Simulation summary

PET-OMat-S (machine-learned potential) gives the (100) surface of MgSb2O6 in P42/mnm (4.7 Å film) a surface energy of 1.14 J/m².
BLYP+D3 gives a neutral aluminum vacancy in monoclinic Ga3AlO6 in #8 (40-site supercell) a calculated maximum gap around the Fermi energy of 2.464 eV and a calculated energy of the lowest unoccupied state relative to the highest occupied state of 0.070 eV. When Al0.5Ga1.5O3 (alloy, monoclinic beta, C2/m) is measured, the band gap is 5.15 eV (film, XPS energy loss onset).
PET-OMat-S (machine-learned potential) predicts that orthorhombic HfTi3Si8 in #21 has an arithmetic mean of the Voigt and Reuss shear moduli of 98.83 GPa, a Hill Young's modulus EH of 238.3 GPa, a highest Γ-point phonon frequency of the simulation cell of 406.4 cm-1 and a mixing energy relative to TiSi2 and HfSi2 in the Fddd structure of 14.25 meV/atom.
PBEsol predicts that the (001) surface of C49 HfSi2 in Cmcm (3.6 Å film) (remark: doubtful) has an electronic DOS in a window of about ±0.2 eV centered on the Fermi energy of 0.618 states/eV per atom.
PBE+D3(BJ) predicts that a substitutional iodine impurity at the selenium site (site 5 of 7) in trigonal Ta2W2Se7Te in #156 (sublattice concentration 1/21) has an electronic DOS in a window of about ±0.4 eV centered on the Fermi energy of 0.404 states/eV per atom.
MACE-MPA-0 (machine-learned potential) predicts that the (001) surface of CoPtSi2 in P21 (4.8 Å film) has a surface energy of 0.81 J/m².
PBEsol gives monoclinic Sn5Si7 in #8 an electronic DOS in a window of about ±0.4 eV centered on the Fermi energy of 0.099 states/eV per atom, an arithmetic mean of the Voigt and Reuss shear moduli of 38.47 GPa, a Hill Young's modulus EH of 96.28 GPa, an isotropic Poisson ratio (VRH) of 0.251 and a hardness (Vickers, empirical estimate) of 5.808 GPa.
LDA predicts that a sheet of monoclinic Ge2SSe in #11 (1 ML) (remark: doubtful) has an ionization potential (IP) of 4.78 eV. As measured, Ge2SSe (alloy, Pnma) has an ionisation energy of 5.6 eV (XPS).
r2SCAN gives the (110) surface of LiAsSe2 in C2/m (5.4 Å film) an ionization potential (IP) of 5.26 eV.
LDA gives rhombohedral GeSe in #160 a second-order elastic constant C44 of 46.97 GPa, an isotropic Poisson ratio (VRH) of 0.231, a longitudinal sound velocity vl (polycrystalline) of 4.204 km/s, a vt (polycrystal) of 2.485 km/s and an elastic-constant Debye temperature TD of 295.6 K.
LDA gives the (100) surface of AgLiS in Cmcm (6.8 Å film) a conduction band minimum below the vacuum level of 3.21 eV.
PBE+D3(BJ) gives a sheet of orthorhombic Cu2TeS2Se2 in #42 (2-layer slab) (remark: doubtful) an ionization potential (IP) of 5.29 eV.
LDA predicts that monoclinic NbWSi4 (100) in #12 (16.0 Å thin film) (remark: doubtful: it includes the strain energy of another functional's geometry) has a surface energy of 2.37 J/m².
PW91 predicts that the (11-20) surface of In2CO in P3m1 (7.4 Å film) has a conduction band minimum below the vacuum level of 4.94 eV.
r2SCAN predicts that a substitutional nitrogen impurity at the oxygen site in tetragonal RuO2 in #136 (sublattice concentration 1/16) has a substitutional energy of 2.56 eV.
PBEsol predicts that monoclinic Ga6P3Sb2As (100) in #5 (18.4 Å thin film) has an ionization potential (IP) of 4.87 eV.
rev-vdW-DF2 predicts that a sheet of α-TiCl3 in R-3 (1 layer) has a magnetic moment per atom of 0.25 μB/atom.
PBEsol gives trigonal Mg4SnSi3N8 in #156 a formation energy from the elements of -0.77 eV atom⁻¹.
PET-MAD-S 1.6 (machine-learned potential) predicts that Tl2InSbS4 in I-42m has a formation energy from the elements of -0.36 eV atom⁻¹.
WC gives Hf3ZrN4 in I4/mmm an electronic DOS in a window of about ±0.4 eV centered on the Fermi energy of 0.310 states/eV per atom.
PET-MAD-S 1.6+D3(BJ) (machine-learned potential) predicts that rhombohedral InSbSeTe2 in #160 (remark: without LO-TO splitting) has a highest optical phonon frequency at Γ of 188 cm-1.
PBEsol predicts that a (110) film of PtNiSi2 (approximately 9 Å thick, with Co on the outermost Ni sites) has an electronic DOS in a window of about ±0.2 eV centered on the Fermi energy of 0.406 states/eV per atom.
PBE gives the (11-20) surface of Cu2InScO4 in P-3m1 (5.0 Å film) an ionization potential (IP) of 4.41 eV.
EAM (force field) gives orthorhombic Co3Fe2Ni in #25 an average volume per atom of 11.2 Å^3/atom.
r2SCAN gives monoclinic Si5C3 (010) in #8 (4.8 Å thin film) (remark: doubtful: it includes the strain energy of another functional's geometry) a surface energy of 1.27 J/m².
PBE gives a sheet of CdPbSn2Cl8 a formation energy from the elements of -1.07 eV atom⁻¹.
PBEsol gives rock-salt HfN (110) in #225 (9.5 Å thin film) a surface energy of 2.99 J/m².
PBE+rVV10L gives a sheet of orthorhombic Sb2Se3 in #62 (1 ML) (remark: doubtful: it includes the strain energy of another functional's geometry) a formation energy from the elements of -0.17 eV atom⁻¹.
r2SCAN gives a sheet of orthorhombic CeLaTe6 in #38 (1 ML) (remark: doubtful) an electronic DOS in a window of about ±0.2 eV centered on the Fermi energy of 0.377 states/eV per atom and a spin polarisation of the electronic states near the Fermi level of 46.88 %.
PBEsol gives orthorhombic TiPdSi2 in #31 an electronic DOS in a window of about ±0.2 eV centered on the Fermi energy of 0.409 states/eV per atom.
TPSS predicts that monoclinic MgZnCd8Se10 in #6 has a formation energy from the elements of -0.67 eV atom⁻¹.
r2SCAN gives tetragonal SrCa2La in #123 a bulk modulus B of 18 GPa.